First-principles data

formula & symmetry & case & theory & result & experimental value \\
\hline
monoclinic Cu₆Sn₅ & - & - & PBE0 & elastic stiffness constant C33 151 GPa; elastic stiffness constant C44 49.3 GPa; elastic stiffness constant C66 54.5 GPa & - \\
MnSiO₃ clinopyroxene & - & - & rev-vdW-DF2 & formation energy from the elements -2.31 eV atom⁻¹ & MnSiO3 (pyroxmangite, P-1): formation enthalpy = -1323 kJ/mol (298 K) \\
chalcopyrite ZnSnAs₂ & - & - & vdW-DF3-opt2 & shear modulus (isotropic average) 30.8 GPa; polycrystalline elastic modulus E 78.2 GPa; isotropic Poisson's ratio 0.269; elastic stiffness constant C11 82.6 GPa; elastic stiffness constant C12 43.1 GPa; elastic stiffness constant C13 42.6 GPa & Young's modulus = 98 GPa \\
N8 Si5 Sr2 & No. 31 & on the r2SCAN structure & DD-RSH-CAM with spin-orbit coupling & computed band gap E_g 5.31 eV & optical gap = 4.4 eV (approximate, reflection spectrum) \\
zircon-type YbPO₄ & - & - & vdW-DF3-opt2 & total magnetic moment per atom 0.17 Bohr magnetons per atom & - \\
Cs1 O3 V1 & No. 57 & - & LAK & lattice constant a 5.453 angstrom; unit-cell parameter b 12.230 angstrom; cell parameter along the c axis 5.788 angstrom & a = 5.393, b = 12.249, c = 5.786 Å (diffraction, on the paper's own axes) \\
sulvanite (Cu₃VS₄) & - & - & HSE06+D3 & formation energy from the elements -0.60 eV atom⁻¹ & - \\
Zn₄Si₂O₇(OH)₂·H₂O & No. 44 & - & HSE & formation energy from the elements -1.83 eV atom⁻¹ & formation enthalpy = -3865 kJ/mol for Zn4Si2H4O10 (298.15 K, melt solution calorimetry) \\